Simulation summary

BaZnOSe (P3m1) / r2SCAN / average volume per atom 23 Å³/atom
CuRhAs (F-43m) / PBEsol / near-Fermi-level density of states (DOS, window half-width ≈ 0.2 eV) 0.644 states/eV per atom / avg. Fermi velocity v$_F$ 6.028 10⁵ m/s / modulus of rigidity (Hill average) 26.79 GPa / Young's modulus (Voigt–Reuss–Hill average) 76.21 GPa / elastic tensor component C$_{11}$ 181.5 GPa / elastic tensor component C$_{12}$ 154.9 GPa
Ag$_5$CdSr (I-4m2) / PBEsol / lowest q = 0 optical phonon frequency ν$_{opt}$ (minus sign if imaginary) 64.49 1/cm
L12 Rh$_3$Zr, under biaxial strain of +3.6% in the (111) plane / PET-MAD-S 1.6 (machine-learned potential) (remark: without LO-TO splitting) / ω$_{max}$(Γ) 201 1/cm
hexagonal Pd$_2$Ge / vdW-DF-cx / near-Fermi-level density of states (DOS, window half-width ≈ 0.2 eV) 0.247 states/eV per atom
Cd3GeI8 (R-3m) / LDA / CBM effective mass 0.40 mₑ
Ni$_6$Pt$_2$Fe$_2$CuMn (I4mm) / MACE-MPA-0 (machine-learned potential) / formation energy -0.1 eV/atom
ZnCrO3 (R-3) / GAM / theoretical E$_{gap}$ 0.0 eV
alpha′-gallium(III) sulfide (Cc), under biaxial strain of -1.2% in the (001) plane / PBEsol / average volume per atom 21 Å³/atom; vs observed: unstrained Ga2S3 (Cc): volume 21.34 Å³/atom (294 K, diffraction)
Ga$_2$In$_4$As$_3$Sb$_3$ (P3m1), uniaxial strain ∥ [1-100]: -1% / r2SCAN / average volume per atom 30 Å³/atom
Al$_2$GaP$_2$As (P3m1), P = 1.5 GPa / r2SCAN (remark: without LO-TO splitting) / ω$_{max}$(Γ) 450 1/cm
AlRhIrTa (I-4m2) / HSE06 / near-Fermi-level density of states (DOS, window half-width ≈ 0.2 eV) 0.101 states/eV per atom
La$_2$Cd$_2$Sb$_2$N (I4/mmm), same cell size and shape as Mg$_2$La$_2$Sb$_2$N / PBEsol / theoretical E$_{gap}$ 0.0 eV
WZn$_2$MgN$_4$ (I-42m) / PET-MAD-S 1.6 (machine-learned potential) / bulk elastic modulus 143 GPa
AlSc$_2$N$_3$ (C2/m), +2.25% shear deformation between [010] and [100] / HSE06 / lowest q = 0 optical phonon frequency ν$_{opt}$ (minus sign if imaginary) 87.71 1/cm
Zn$_3$Au (Pm-3m), same cell size and shape as AuNi$_3$ / r2SCAN / lowest q = 0 optical phonon frequency ν$_{opt}$ (minus sign if imaginary) 132.8 1/cm